formula  space group  system  experiment  method  theoretical lowest direct band-gap energy E_dir [eV]
ScTaO4 (scandium tantalum oxide)  Pmn21  -  -  LDA  4.075
CaZnF2I2  R-3m  -  -  HSE06@PBE  4.793
ThCdSe3 (thorium cadmium selenide)  Cmcm  -  -  HSE06  1.731
matlockite-type BaFI  P4/nmm  -  -  HSEsol  4.998
antiferrodistortive SrTiO3  -  (001) biaxial strain, ε = -1.2%  unstrained SrTiO3 (perovskite, I4/mcm): band gap 3.26 eV (single crystal, 3 K, optical absorption)  PBE  1.976
Sc3BN4  Pm  -  -  LAK  1.363
ordered W0.5Mo0.5S2  P-6m2  +2.4% strain along the [11-20] axis, no transverse cell relaxation  unstrained W0.5Mo0.5S2 (alloy, P63/mmc): smallest direct gap 1.86 eV (300 K, A exciton transition energy, exciton binding not added)  r2SCAN+rVV10  1.538
PbMgFeH6  F-43m  at 12 GPa  -  r2SCAN  0.781
HfGe2SiO8  P3  -  -  HSE06@PBE  5.424
γ-AlH3  -  -  AlH3 (R-3c): optical gap 3.72 eV (powder, UV-vis diffuse reflectance absorption edge)  HSE06@PBE  4.452
CdMg6Se3Te4  R3m  -  -  r2SCAN  1.782
ordered PbSe0.5Te0.5  P3m1  -  PbSe0.5Te0.5 (alloy, Fm-3m): band gap 0.3 eV (300 K, optical gap)  r2SCANh  1.786